Simulation summary

We ran GW (G0W0@PBE) on TiGeC2 (P3m1, trigonal) and found that its calculated band gap is 1.90 eV. When SrZrFe4 (F-43m, cubic) (at 16 gigapascals) is calculated with r2SCAN, the calculated band gap is 0.00 eV. We ran GW (G0W0@PBE) on MgZn3S2Se2 (P3m1, trigonal) (at 4 gigapascals) and found that its calculated E_g^dir is 3.166 eV. We ran r²SCAN+rVV10 on PbGeO2 (P4mm, tetragonal) and found that its cell volume per atom is 15.8 Å^3/atom. We ran PET-OMat-S (machine-learned potential) on K2HgZnAs2 (P-6m2, hexagonal) and found that its compression modulus is 28 GPa. We ran PBEsol on AlScTa2O8 (P2, monoclinic) (+2% [001] uniaxial strain) and found that its directionally averaged hole effective mass (harmonic mean) is 1.944 m_e, its strain energy per atom is 3.298 meV atom⁻¹ and its uniaxial stress (tension positive) is 5.144 GPa. We ran MACE-MPA-0 (machine-learned potential) on CdSnTe2 (P4mm, tetragonal) (remark: doubtful: it includes the strain energy of another functional's geometry) and found that its formation energy is -0.07 eV per atom. We ran PBEsol on RhAl (P-6m2, hexagonal) (cell parameters taken from RhCo) and found that its mean NN distance is 2.562 Å and its average distance from the Al site to its 12 nearest neighbors is 2.590 Å. When CrO3 (Ama2, orthorhombic) (-1.5% [001] uniaxial strain) is calculated with PET-OMAD-S+D3(BJ) (machine-learned potential), the cell volume per atom is 13.7 Å^3/atom. Measurements on unstrained CrO3 (Ama2) find a volume of 14.71 Å³/atom (diffraction). When Y3InGa3AlN8 (Pm, monoclinic) (+1% [001] uniaxial strain) is calculated with PBE, the CBM effective mass is 0.22 m_e. We ran HSE06+D3(BJ) on Sb2GaP2As (P3m1, trigonal) and found that its calculated band gap is 0.00 eV. When Fe5Co3PtNi (Amm2) (+2% biaxial strain in the (001) plane, other dimensions held) is calculated with PBEsol, the mean NN distance is 2.493 Å, the d_min(Fe–first shell) is 2.461 Å and the longest Fe bond length in the first coordination shell is 2.665 Å. When Cd3ZnS3Se (Ima2, orthorhombic) is calculated with LDA (remark: doubtful: it includes the strain energy of another functional's geometry), the formation energy is -0.68 eV per atom. We ran PBEsol on LiMn4O8 (R-3m) and found that its magnetization M is 0.85 μB/atom. When Pb3S2Se (I4/mmm, tetragonal) is calculated with LDA (remark: without LO-TO splitting), the ω_max(Γ) is 190 cm⁻¹. We ran PBEsol on HgZnS2 (P3m1) (+1% biaxial strain in the (10-10) plane) and found that its cell volume per atom is 22.4 Å^3/atom. When La2YAlO6 (C2/m, monoclinic) is calculated with r2SCAN, the CBM effective mass is 1.17 m_e. We ran optB88-vdW on Fe4RhCo3 (P4/mmm, tetragonal) and found that its magnetization M is 2.17 μB/atom. When HfZrO4 (Cmmm, orthorhombic) is calculated with r2SCAN (remark: without LO-TO splitting), the ω_max(Γ) is 796 cm⁻¹. We ran PBE on Sr2PdO3 (Immm, orthorhombic) and found that its unit-cell parameter a is 3.586 Å, its unit-cell edge length b is 4.032 Å, its c is 12.89 Å, its crystal density is 5.875 g/cm³, its mean NN distance is 2.189 Å and its d_min(Sr–first shell) is 2.484 Å. When Sr2PdO3 (Immm) is measured, a = 3.978, b = 3.531, c = 12.824 Å (orthorhombic Sr2CuO3 type, 295 K, powder XRD, on the paper's own axes) and the density is 6.06 g/cm³ (X-ray density, X-ray powder diffraction). When Na2SiO3 (Cmc21, orthorhombic) is calculated with r²SCAN+D4, the CBM effective mass is 0.47 m_e. We ran PBEsol on Ag5CuSn2 (Pmm2) (-4.5% uniaxial strain along [100]) and found that its longest Cu bond length in the first coordination shell is 3.109 Å and its average lateral strain is 2.115 %. When Sn2GeSiO8 (I-4, tetragonal) is calculated with SevenNet-l3i5+D3(BJ) (machine-learned potential), the cell volume per atom is 10.3 Å^3/atom. When Ta3VS10 (Pm, monoclinic) is calculated with revPBE, the cell volume per atom is 23.9 Å^3/atom.